First-principles data

crystal	space group	case	experimental value	method	remark	result
C	-	B substituting for C in a sheet, 1 in 32	-	PBEsol	-	work function 5.2 eV
RuNi2Cu2	No. 12	-	-	PBEsol	-	shortest distance between two atoms 2.478 Å
SrSn2Pb	No. 123	-	-	WC	doubtful	density of states within about 0.4 eV of the Fermi level 0.454 states/eV per atom
Ti3AlCrN5	No. 8	-	-	LDA	doubtful: it includes the strain energy of another functional's geometry	formation energy -2.0 eV/atom
GeIn3SbSe7	No. 156	Vac_Se⁰ (site 4 of 7), relative to the pure elements, supercell of 36 atoms	-	TPSS	doubtful: it includes the strain energy of another functional's geometry	formation energy 1.9 eV
WC-type TaN	-	-	-	PBE	-	density of states within about 0.4 eV of the Fermi level 0.056 states/eV per atom
B2 MgY	-	-	-	LDA	-	density of states within about 0.4 eV of the Fermi level 1.049 states/eV per atom
Bi2Te3	R-3m	sheet, 2 layers	Bi2Te3 (R-3m): electron affinity 5.2 eV	LDA	-	electron affinity 4.7 eV
TiMo5	No. 123	-	-	MACE-MPA-0 (machine-learned potential)	-	formation energy -0.1 eV/atom
TiAl2	No. 141	(001) surface, slab thickness = 17.9 Å	-	LDA	-	work function 4.5 eV
tetragonal SrTiO3	-	(100) surface, slab thickness = 11.0 Å	SrTiO3 (perovskite, Pm-3m): electron affinity 4.1 eV (single crystal)	PBE	-	electron affinity 3.7 eV
ordered In0.25Ga0.75As0.75Sb0.25	No. 8	(010) surface, slab thickness = 6.2 Å	-	PBEsol	-	ionization potential 4.9 eV